Simulation summary

hexagonal scandium monotelluride (#194), ε_biax = -0.75% in the (10-10) plane by hybrid DFT (HSE06) -> volume 24.8 Å³ per atom; vs observed: unstrained ScTe (P63/mmc): volume 24.71 Å³/atom (293 K, diffraction)
cubic MgBe3Se4 (#215), (001) in-plane biaxial strain of +3%, no out-of-plane cell relaxation by hybrid DFT (HSE06) -> mean distance to the nearest neighbour 2.340 Å, shortest distance from Be to its first shell of neighbours 2.311 Å, longest distance from Be to its first shell of neighbours 2.321 Å
orthorhombic cesium lead bromide, uniaxially strained by +2% along [001] by hybrid DFT (HSE06) -> calculated band gap 3.78 eV
Ba6SiGeO2 (I-42m) by mBEEF -> volume 31.0 Å³ per atom
orthorhombic Cu2CrSe4 (#39) by r²SCAN+rVV10 -> density of states within about 0.4 eV of the Fermi level 0.584 states/eV per atom, spin polarisation near the Fermi level 23.48 %, largest spin moment on one atom 1.960 μB
monoclinic Co5Pd2 (#12) by EAM (force field) -> lowest optical phonon at the zone centre (negative if imaginary) 103.2 cm⁻¹
scheelite-type calcium molybdate, ε_biax = -0.8% in the (100) plane by SevenNet-0 (machine-learned potential) -> volume 13.4 Å³ per atom; vs observed: unstrained CaMoO4 (I41/a): volume 12.98 Å³/atom (diffraction)
POF (P21) by rVV10 -> volume 15.6 Å³ per atom